DFT results

Calculations on CrPdO2 [No. 166] with revPBE yield an elastic tensor component C33 of 436 GPa, an elastic tensor component C44 of 46.9 GPa and an elastic tensor component C66 of 60.2 GPa. When MnKF3 (Pm-3m) is measured, the C44 is 27.27 GPa (perovskite, 293 K, sound velocity). With SCAN, we obtain for cubic MnKF3 an elastic tensor component C33 of 132 GPa, an elastic tensor component C44 of 23.3 GPa and an elastic tensor component C66 of 23.3 GPa. When Er (P63/mmc) is measured, the C33 is 84.45 GPa (hcp, 300 K) and the C44 is 28.1 GPa (hcp, single crystal, 298 K). With rVV10, we obtain for hcp Er an elastic tensor component C33 of 93.3 GPa, an elastic tensor component C44 of 28.6 GPa and an elastic tensor component C66 of 29.5 GPa. Experiment gives BiAgCs2Br6 (Fm-3m) a C44 of 8.56 GPa (single crystal, inelastic X-ray scattering). With revTPSS, we obtain for cubic BiAgCs2Br6 an elastic tensor component C33 of 37.6 GPa, an elastic tensor component C44 of 7.0 GPa and an elastic tensor component C66 of 7.0 GPa.